First-principles data

Hg2Zn6S7Se (P3m1) by GGA-PBE → hole mass (harmonic mean over directions) 0.490 m_e
Li6PAs (P-6m2), +4.5% biaxial strain in the (10-10) plane by AM05 → hole mass (harmonic mean over directions) 0.443 m_e, energy relative to the unstrained cell 16.56 meV/atom, mean in-plane stress, positive in tension 3.463 GPa
ordered WSe1.25Te0.75 (P3m1) by RPBE → hole mass (harmonic mean over directions) 0.944 m_e
ordered Ba0.5Ca0.5HfO3 (P4/mmm) by r²SCAN (remark: doubtful) → hole mass (harmonic mean over directions) 1.308 m_e
Ba2SnTiO6 (Fm-3m) by GGA-PBEsol (remark: doubtful) → hole mass (harmonic mean over directions) 1.042 m_e
ZrGe2O6 (C222) by GGA-PBE (remark: doubtful) → hole mass (harmonic mean over directions) 2.843 m_e
Ca2TiSiO6 (P4/mmm), [110] axis strained by +1%, remaining dimensions unchanged by GGA-PBE (remark: doubtful) → hole mass (harmonic mean over directions) 1.091 m_e
Ca2Mg4AsBi3 (Cm), -2.4% [001] uniaxial strain by GGA-PBE → hole mass (harmonic mean over directions) 0.125 m_e, energy relative to the unstrained cell 3.212 meV/atom, uniaxial stress, positive in tension -1.463 GPa
ordered Mg0.2Zn0.8S0.6Se0.4 (R3m), biaxially strained by -1.6% in the (0001) plane by GGA-PBEsol → hole mass (harmonic mean over directions) 0.356 m_e, energy relative to the unstrained cell 4.867 meV/atom, mean in-plane stress, positive in tension -2.201 GPa
HfGeSi2O8 (Cmm2) by r²SCAN → hole mass (harmonic mean over directions) 1.691 m_e
ordered Mg0.5Zn0.5Si0.5Ge0.5O3 (R3) by GGA-PBE (remark: doubtful) → hole mass (harmonic mean over directions) 2.815 m_e
ordered PbS0.5Se0.5 (Amm2) by revTPSS → hole mass (harmonic mean over directions) 0.224 m_e
CaZnAsI (Pmm2) by WC (remark: doubtful) → hole mass (harmonic mean over directions) 1.717 m_e
SnBiSbTe4, sheet by LDA → hole mass (harmonic mean over directions) 0.452 m_e
TiGe2O6 (C2), +1.5% uniaxial strain along [001] by optB88-vdW (remark: doubtful) → hole mass (harmonic mean over directions) 4.259 m_e
Sr3ZrTi2O9 (P4/mmm), biaxially strained by +1% in the (110) plane by r²SCAN (remark: doubtful) → hole mass (harmonic mean over directions) 1.437 m_e
Au2BiScO4 (P-3m1), lattice parameters set to Au2BiGaO4 values by GGA-PBEsol → hole mass (harmonic mean over directions) 0.347 m_e
Na2CuClBr2 (P3m1) by PBE+D3(BJ) (remark: doubtful) → hole mass (harmonic mean over directions) 2.353 m_e
2H-WSe2, biaxially strained by -3% in the (0001) plane by GGA-PBEsol → hole mass (harmonic mean over directions) 0.553 m_e [measured: WSe2 (2H (Bernal-stacked) bilayer, P63/mmc): hole mass = 0.38 m_e (few layers, 2 layers, scanning SET compressibility)]
SnPbHf2O6 (Amm2), +2% biaxial strain in the (010) plane by GLLB-SC (remark: doubtful) → hole mass (harmonic mean over directions) 1.572 m_e
ordered Sn0.25Ge0.25Si0.5O2 (Pm), biaxially strained by -0.75% in the (001) plane by GGA-PBEsol → hole mass (harmonic mean over directions) 1.464 m_e, energy relative to the unstrained cell 1.252 meV/atom, mean in-plane stress, positive in tension -2.844 GPa
WS2 (P63/mmc), +3.6% biaxial strain in the (0001) plane, other dimensions held by GGA-PBE → hole mass (harmonic mean over directions) 0.555 m_e [measured: WS2 (single layer, P63/mmc): hole mass = 0.4 m_e (monolayer, film, 110 K, ARPES)]
4H-SiC (P63mc), +3% [0001] uniaxial strain by GFN1-xTB (tight binding) → hole mass (harmonic mean over directions) 1.000 m_e, energy relative to the unstrained cell 13.01 meV/atom, uniaxial stress, positive in tension 12.19 GPa [measured: unstrained SiC (4H, P63mc): hole mass = 1 m_e (300 K)]
Na2KTlF6 (Fm-3m) by GGA-PBEsol → hole mass (harmonic mean over directions) 1.797 m_e
ordered SrHf0.5Zr0.5O3 (I4/m) by GGA-PBEsol (remark: doubtful) → hole mass (harmonic mean over directions) 2.432 m_e
CdHgPCl (Pmm2), +2.4% biaxial strain in the (010) plane, other dimensions held by GGA-PBE (remark: doubtful) → hole mass (harmonic mean over directions) 0.513 m_e
LuNbO4 (P-4m2) by r2SCAN+D3(BJ)-ATM → hole mass (harmonic mean over directions) 1.522 m_e
KYHf2O6 (Amm2) by GGA-PBEsol → hole mass (harmonic mean over directions) 1.579 m_e
Al4TeSe2S, sheet, +2% uniaxial strain in its plane, at right angles to a shortest lattice vector by PBEsol+D3 → hole mass (harmonic mean over directions) 0.230 m_e, energy relative to the unstrained cell 2.294 meV/atom, uniaxial stress, positive in tension 1.297 N/m
Se (P3121) by LDA → hole mass (harmonic mean over directions) 0.226 m_e [measured: hole mass = 1.4 m_e (trigonal, density-of-states)]
Pb2ZnF6 (I4/mmm), at 5 GPa by optB88-vdW → hole mass (harmonic mean over directions) 1.201 m_e
KLaSn2O6 (P4/mmm), -2% [001] uniaxial strain by PBE+D3(BJ) (remark: doubtful) → hole mass (harmonic mean over directions) 1.899 m_e